| crystal | space group | system | method | remark | result | experiment |
|---|---|---|---|---|---|---|
| AlInNSb | No. 156 | ε_[0001] = -2%, uniaxial | PET-OMat-S (machine-learned potential) | - | E_strain 3.055 meV/atom; longitudinal stress in uniaxial tension (+) or compression (−) -2.179 GPa | - |
| Zr2Cu | No. 12 | under biaxial strain of -3.6% in the (010) plane | DFT (PBEsol) | - | density of electronic states g(E) within roughly 0.2 eV on either side of the Fermi level 1.063 states/eV per atom; E_strain 25.38 meV/atom; avg. in-plane stress (+ = tension) -5.640 GPa | - |
| AlBNAs | P-6m2 | - | rVV10 | doubtful: it relaxed to a cell whose proportions differ from the given one's by over 8% | reciprocal of the direction-averaged inverse hole effective mass 0.155 mₑ; G_VRH 41.54 GPa; VRH-averaged elastic modulus E 103.7 GPa; elastic tensor component C11 372.7 GPa; elastic tensor component C12 124.1 GPa | - |
| MoRu2Al | Fm-3m | - | DFT (LDA) | without LO-TO splitting | highest phonon wavenumber at q = 0 (without LO–TO splitting) 322 cm-1 | - |
| Pb2Ge5Si5 | P3m1 | - | MACE-MPA-0 (machine-learned potential) | - | elastic tensor component C44 22.29 GPa | - |
| Al2NiCo | No. 123 | - | DFT (PBE) | - | density of electronic states g(E) within roughly 0.2 eV on either side of the Fermi level 0.458 states/eV per atom; Fermi velocity averaged over the Fermi surface 4.923 10⁵ m/s; spin polarisation near the Fermi level 21.98 %; maximum local spin moment 0.529 Bohr magnetons | - |
| β-Si3N4 | - | under biaxial strain of +1.2% in the (0001) plane | DFT (PBEsol) | - | static dielectric constant 8 | unstrained Si3N4 (β, P63/m): static permittivity 7.9 (ceramic, 298 K) |
| GeSnS2Se2 | - | sheet, +1.2% biaxial strain in its plane | DFT (PBEsol) | - | ⟨dNN⟩ 2.522 Å; thickness d from the bottommost to the topmost atom 3.158 Å; shortest Ge–neighbor distance in the first coordination shell 2.486 Å; maximum distance from Ge to its first-shell neighbors 2.549 Å | - |
| InPdLi2 | No. 216 | ε_[111] = +0.75%, uniaxial | PET-MAD-S 1.6 (machine-learned potential) | - | V/N 16 Å3/atom | - |
| GaAlN2 | Pmn21 | at 4 GPa | DFT (PBEsol) | - | min. optical phonon freq. at Γ (imag. as negative) 155.7 cm-1; orientationally averaged electronic relative permittivity εr,∞ 5.068; static refractive index n(0) averaged over directions 2.251 | Al0.5Ga0.5N (alloy, P63mc): electronic permittivity 4.4 (film, in the basal plane, infrared ellipsometry) |
| CoFe3B4 | No. 44 | [100] axis strained by +1%, remaining dimensions unchanged | DFT (PBE) | - | magnetization M 0.5 μ_B/atom | - |
| ordered W0.5Mo0.5SSe | No. 8 | [001] axis strained by +3.6%, remaining dimensions unchanged | PBE+D3(BJ) | - | ⟨dNN⟩ 2.455 Å; shortest W–neighbor distance in the first coordination shell 2.412 Å; maximum distance from W to its first-shell neighbors 2.555 Å | - |
| Zn16CuFe6Nb6 | No. 225 | - | DFT (PBE) | - | V/N 15 Å3/atom | - |
| Ga3PAs2 | No. 119 | using the In3PAs2 cell parameters | DFT (PBE) | - | bulk modulus B 17 GPa | - |
| B3P2N | No. 36 | - | SevenNet-l3i5 (machine-learned potential) | doubtful: it relaxed to a cell whose proportions differ from the given one's by over 8% | Debye temperature (elastic) 905.7 K | - |
| CrWTaC | No. 164 | ε_[0001] = -2.4%, uniaxial | optB88-vdW | - | V/N 13 Å3/atom | - |
| TaNbCo6 | P-6m2 | +1.2% biaxial strain in the (0001) plane | PET-MAD-S 1.6 (machine-learned potential) | - | V/N 12 Å3/atom | - |
| Al3PAs2 | No. 156 | [11-20] axis strained by -3%, remaining dimensions unchanged | DFT (PBE) | - | ⟨dNN⟩ 2.406 Å; shortest Al–neighbor distance in the first coordination shell 2.376 Å; maximum distance from Al to its first-shell neighbors 2.465 Å | - |
| ordered W0.5Mo0.5SeTe | No. 156 | under +6.75% shear between [11-20] and [0001] | GLLB-SC | - | calculated bandgap energy 1.0 eV | - |
| In2Ga2PAs3 | Pm | - | PET-OMat-S (machine-learned potential) | - | enthalpy of formation -0.3 eV atom⁻¹ | - |
| ordered Ge1.5Si1.5N4 | No. 166 | - | PET-OMAD-S (machine-learned potential) | - | min. optical phonon freq. at Γ (imag. as negative) 220.7 cm-1 | - |
| SnNbSr2O6 | No. 123 | - | DFT (LDA) | - | V/N 13 Å3/atom | - |
| ordered W0.5Mo0.5PAs | No. 8 | ε_[001] = +2%, uniaxial | TPSS | - | density of electronic states g(E) within roughly 0.2 eV on either side of the Fermi level 0.187 states/eV per atom | - |
| PbAgAs | No. 131 | - | DFT (r2SCAN) | - | density of electronic states g(E) within roughly 0.2 eV on either side of the Fermi level 0.207 states/eV per atom | - |